Mn3Ir, (0001) film, about 8 Å thick, with Al for the outermost Mn; DFT (PBEsol); computed VBM–CBM gap 0.00 eV
germania (space group R32); rigid-ion Morse (force field); atomic volume 20.3 Å³ per atom [measured: GeO2 (P42/mnm): volume 9.26 Å³/atom (diffraction)]
SiGe (space group Ama2), (010) surface, 11.1 Å film, hydrogen-capped; WC; conduction band minimum below the vacuum level 3.58 eV
CoNiSi4 (space group R-3m), (11-20) surface, 3.8 Å film; DFT (PBE); vacuum work function 4.64 eV
Si3GeC2 (space group C2); DFT (PBEsol); near-Fermi-level density of states (DOS, window half-width ≈ 0.4 eV) 0.205 states/eV per atom; enthalpy of mixing ΔH_mix from the Imm2 end members SiGe and SiC 68.54 meV/atom
α-molybdenum digermanide, (100)-oriented surface, 9.5 Å film; DFT (r2SCAN); computed VBM–CBM gap 0.00 eV [measured: bulk MoGe2 (phase not stated): band gap 0 eV (metallic, no gap)]
YSc₂GaAlN₅ (space group Cm); DFT (PBEsol); harmonic mean of the directional hole effective masses 0.527 m_e; enthalpy of mixing ΔH_mix from the Cm end members Y₃GaAlN₅ and Sc₃GaAlN₅ 26.82 meV/atom
Ba4Pd8PN3Sb4 (space group I4mm); DFT (PBE); near-Fermi-level density of states (DOS, window half-width ≈ 0.4 eV) 0.621 states/eV per atom
Cu₄OSe (space group P-43m); DFT (PBEsol); lattice constant a 4.666 angstrom
titanium mononitride, (110)-oriented surface, 8.9 Å film; PW91 (remark: doubtful: it includes the strain energy of another functional's geometry); surface energy γ 2.77 J m⁻²
SiSn (space group P3m1), Bi substituting for Sn (next to 4 Sn), 1 in 12; DFT-LDA; near-Fermi-level density of states (DOS, window half-width ≈ 0.4 eV) 0.193 states/eV per atom
CuSb₂GaTe₅ (space group P3m1), I substituting for Te (site 5 of 5), 1 in 20; SevenNet-0 (machine-learned potential) (remark: doubtful: it includes the strain energy of another functional's geometry); substitutional energy -0.49 eV